First-principles data

In2AlAs3 (C2) / r2SCAN / lattice constant a 13.32 Å / lattice constant b 5.957 Å / lattice constant c 8.427 Å / β of the conventional cell 108.5 °
Ga3P2Sb (Cm) / GW (G0W0@r²SCAN) / calculated band gap 0.9 eV; vs experimental value: Ga3P2Sb (alloy, F-43m): band gap = 1.65 eV (film)
BaSbO2Cl (Cmcm), (100) surface, 5.8 Å film / sX-LDA / calculated smallest direct gap 2.847 eV
ordered Sc0.8Ga0.2N (Immm), (001) facet, 7.8 Å film / optPBE-vdW / electron affinity 3.1 eV
NaAlPO4F (C2/c), As substituting for P, 1 in 4 / HSE06 / lattice constant a 6.488 Å / lattice constant b 8.296 Å / lattice constant c 6.950 Å / mean distance from the doped site to its 4 nearest neighbours 1.677 Å / change in volume per atom 2.001 %
CsNbCl6 (caesium hexachloroniobate(V)) (R-3m), Ta_Nb, 1 in 4 / HSE06 (remark: doubtful: it includes the strain energy of another functional's geometry) / substitution energy -0.6 eV
CaLaSe2 (P4/mmm), K substituting for La, 25% K / LDA (VWN) / density of states within about 0.4 eV of the Fermi level 0.316 states/eV per atom
LaRh2GaGe (I4mm), In_Ga, 1 in 5 / HISS / density of states within about 0.4 eV of the Fermi level 0.354 states/eV per atom